Computed values

Crystal, Space group, Theory, Lattice constant a [Å], Lattice constant b [Å], Lattice constant c [Å], measured
NaBaP3O9, P212121, revPBE+D3, 5.801, 11.062, 12.344, "a = 5.785, b = 11.055, c = 12.278 Å (diffraction, on the paper's own axes)"